Calculations on Ta3Pd2 (I4/mmm) (-1% biaxial strain in the (001) plane) with EAM (force field) yield a volume of 17.2 Å3/atom.
Calculations on Ag₃Cu (P6₃/mmc) with PET-MAD-S 1.6 (machine-learned potential) yield a volume of 15.9 Å3/atom.
With DFT-LDA, we obtain for Rb₂SeCl₆ (Fm-3m) a volume of 24.4 Å3/atom. Experimentally, Rb2SeCl6 (Fm-3m) has a volume of 27.59 Å³/atom (diffraction).
With HSE06 hybrid DFT, we obtain for LiSrBi (P6₃/mmc) a volume of 29.5 Å3/atom.
With PBEsol+U, we obtain for CuAlSSe (I2₁2₁2₁) a volume of 19.7 Å3/atom.
Calculations on LaAuS2 (C2/m) with MACE-MPA-0 (machine-learned potential) yield a volume of 28.9 Å3/atom.
Calculations on SrGe₂Te₃ (P-3m1) with MS0 yield a volume of 30.1 Å3/atom.
With HSE06 hybrid DFT, we obtain for VNiGa (I4mm) a volume of 12.3 Å3/atom.
With DFT-LDA, we obtain for NiAs-type IrSb (+3.6% uniaxial deformation along [1-100]) a volume of 19.4 Å3/atom.
With r2SCAN meta-GGA, we obtain for ZrTa₂C (Cmmm) a volume of 16.3 Å3/atom.
With LAK, we obtain for Sr₂AlO₄ (I4/mmm) a volume of 13.1 Å3/atom.
Calculations on LaIr₃Pt₂ (P6/mmm) with DFT (PBEsol) yield a volume of 17.7 Å3/atom.
With BEEF-vdW, we obtain for tau-MnAl (P4/mmm) (-0.5% uniaxial strain along [100]) a volume of 13.2 Å3/atom.
Calculations on Li₂CaSi (F-43m) with r2SCAN meta-GGA yield a volume of 19.9 Å3/atom.
With r2SCAN meta-GGA, we obtain for Rb₂TeBr₄I₂ (I4/m) a volume of 39.1 Å3/atom.
Calculations on zinc-blende TiN with DFT (PBEsol) yield a volume of 11.8 Å3/atom. In the lab, TiN (Fm-3m) shows a volume of 9.49 Å³/atom (diffraction).
With r2SCAN+rVV10, we obtain for SrCaZr₂O₆ (Pmc2₁) a volume of 13.3 Å3/atom.
With PET-MAD-S 1.6 (machine-learned potential), we obtain for Ga2AlN2As (P3m1) (at 6 GPa) a volume of 13.6 Å3/atom.
Calculations on Mg4MnSe2Te3 (Imm2) with HSEsol (remark: not the ground state) yield a volume of 29.7 Å3/atom.
Calculations on RuPt₂ (P-3m1) with r2SCAN-L yield a volume of 15.1 Å3/atom.
Calculations on Zr3TiP2Te4 (Pm) with rev-vdW-DF2 yield a volume of 24.6 Å3/atom.
Calculations on YTeH (C2/m) with rVV10 yield a volume of 31.3 Å3/atom.
With DFT (PBEsol), we obtain for MgIn₂Te₄ (P-42m) a volume of 34.6 Å3/atom.
Calculations on Ga₃Al₂Bi₅ (I-4m2) with vdW-DF2 yield a volume of 36.7 Å3/atom.
With DFT (PBEsol), we obtain for YMoO₃ (Pnma) (-1.2% uniaxial deformation along [001]) (remark: not the ground state; doubtful) a volume of 11.5 Å3/atom.
With DFT (PBEsol), we obtain for β-CuAlO₂ a volume of 10.9 Å3/atom. When CuAlO2 (R-3m) is measured, the volume is 10.04 Å³/atom (diffraction).
Calculations on BaCd₂O₃ (P-3m1) with MACE-MPA-0 (machine-learned potential) yield a volume of 16.0 Å3/atom.
With SCAN, we obtain for Y2PdGa (Amm2) a volume of 22.8 Å3/atom.
Calculations on Zr₃Sn (P6₃/mmc) with r2SCAN+rVV10 yield a volume of 22.1 Å3/atom. In experiments on Zr3Sn (Pm-3n), the volume is 22.31 Å³/atom (diffraction).
Calculations on Ta₅W₃ (Cmmm) with DFT (PBEsol) yield a volume of 16.8 Å3/atom.
Calculations on Zr₈Fe₃Ni (P422) with DFT-LDA yield a volume of 17.5 Å3/atom.
Calculations on Mn₆AlGa₂Si₃ (Immm) with r2SCAN meta-GGA (remark: doubtful) yield a volume of 12.5 Å3/atom.